Q: What does DFT-HSE06 give for BiOAt (space group Pnma)?
A: The calculated Eg^dir is 2.25 eV.

Q: What does DFT-PBEsol give for CaPtGe (space group Pnma)?
A: The ρ is 8.87 g cm⁻³ and the DOS at the Fermi level is 0.43 per eV per atom.

Q: What does DFT-r2SCAN give for the Li-Pb compound Li5Pb2 (space group R-3m)?
A: The ρ is 5.57 g cm⁻³, the formation energy with respect to competing phases is 4 meV atom⁻¹, the E_coh is 2.32 eV atom⁻¹ and the DOS at the Fermi level is 0.18 per eV per atom.

Q: What does DFT-r2SCAN give for Ga3BO6 (space group Pnma)?
A: The enthalpy of formation is -2.19 eV atom⁻¹.

Task: estimate the DFT-PBE result for the Y-Mg-Cd compound Y2MgCd2 (space group I4/mmm).
Answer: net magnetic moment μ 0.00 Bohr magnetons per atom

Q: What does the Bethe-Salpeter equation (on r²SCAN's bands) give for Cs2CuCl7 (cesium copper chloride) (space group I4/mmm)?
A: The BSE binding energy of the lowest singlet exciton is 0.974 eV, the E(first bright exciton) − E(S1) is 592 meV, the energy of the first non-dark singlet exciton relative to the lowest singlet is 592 meV, the total oscillator strength of the lowest bright exciton is 1.88 per nm³, the f_osc (first bright exciton, optimal polarization) is 2.8 per nm³ and the singlet–triplet exchange splitting of the lowest exciton is 268.3 meV.

Q: What does DD-r²SCANH with spin-orbit coupling give for Na3ScBr6 (sodium scandium bromide) (space group C2)?
A: The calculated electronic band gap is 6.19 eV.

Task: estimate the r²SCAN+rVV10 result for BiI2Br (space group C2/m).
Answer: average energy of the polar LO modes 15 meV and static dielectric constant used in the polaron calculation 39.3

Q: What does r²SCAN+rVV10 give for Cs2Sn2O3 (space group C2/c)?
A: The hole effective mass in the heaviest direction is 0.40 m_e, the vertical energy spacing from the valence band edge to the next band below is 0.76 eV, the minimum energy separation to the next conduction band for states near the CBM is 0.32 eV, the minimum VB1–VB2 splitting over states near the VBM is 0.64 eV and the heavier-carrier mean m* is 0.35 m_e.

Q: What does DFT-r2SCAN give for Th2CoOsSi2 (thorium cobalt osmium silicide) (space group Imm2)?
A: The ρ is 10.56 g cm⁻³, the E_coh is 6.31 eV atom⁻¹ and the DOS at the Fermi level is 0.613 per eV per atom.

Task: estimate the DFT-HSE06 result for K2MoO4 (potassium molybdenum oxide) (space group C2/m).
Answer: calculated Eg^dir 6.02 eV

Task: estimate the DFT-r2SCAN result for LiNiH (lithium nickel hydride) (space group P4/mmm) (remark: the magnetic order is undecided).
Answer: largest local moment 0.10 μB, magnetization 0.04 T, modulus of the electron spin polarization P(EF) 10 % and lowest energy among non-FM spin configurations, referenced to FM -1.4 meV per magnetic atom

Q: What does r²SCAN, from the optical spectrum give for Pd4PtZnSe (palladium platinum zinc selenide) (space group P4/mmm)?
A: The plasma frequency of the Drude term is 2.55 eV.

Q: What does DFT-r2SCAN give for SrPtIn (space group Pnma)?
A: The volume-normalized absorption cross-section of a small spherical particle in water, averaged over λ = 700–1350 nm is 7.2 μm² per μm³ and the volume-normalized absorption cross-section of a small spherical particle in water, averaged over λ = 400–700 nm is 21.4 μm² per μm³.

Task: estimate the DFT-r2SCAN result for RbBiO2 (rubidium bismuth oxide) (space group Ima2).
Answer: calculated electronic band gap 2.13 eV

Task: estimate the HSE06 with spin-orbit coupling result for Sn2Sb2PoTe4 (space group P-3m1).
Answer: Eg (HSE06+SOC) 0.13 eV, signed inversion gap at the HSE06 level (positive if normal, negative if inverted) -0.22 eV and topological gap (HSE06) 0.13 eV

Q: What does DFT-r2SCAN give for the La-Ru compound La3Ru (space group I-42m)?
A: The net magnetic moment μ is 0.00 Bohr magnetons per atom.

Task: estimate the DFT-r2SCAN result for GaSi2P (space group Pmm2).
Answer: me* 0.36 m_e

Q: What does anisotropic Eliashberg theory in PBEsol give for Ra2Pt (space group P-3m1)?
A: The anisotropic Eliashberg Tc is 0.0 K.

Task: estimate the DFT-r2SCAN result for the K-Ca-Cu compound K3Ca2Cu2 (space group P-6m2).
Answer: electron-phonon resistivity at 300 K 6.7 μΩ cm

Task: estimate the r²SCAN+rVV10 result for BaZrN2 (barium zirconium nitride) (space group P4/nmm).
Answer: enthalpy of formation -1.60 eV atom⁻¹

Task: estimate the r²SCAN+rVV10 result for RbNaP2O6 (space group P1).
Answer: net magnetic moment μ 0.00 Bohr magnetons per atom

Experiment gives Cs2AgInBr6 (Fm-3m) an optical gap of 2.36 eV (powder, diffuse reflectance).
Task: estimate the evGW0 from PBE result for double perovskite Cs2AgInBr6 (space group Fm-3m).
Answer: lowest direct quasiparticle bandgap at the evGW₀ level 1.74 eV

Task: estimate the DFT-r2SCAN result for LiSbO3 (space group Pnna).
Answer: ρ 5.42 g cm⁻³, formation energy with respect to competing phases -51 meV atom⁻¹ and E_coh 4.38 eV atom⁻¹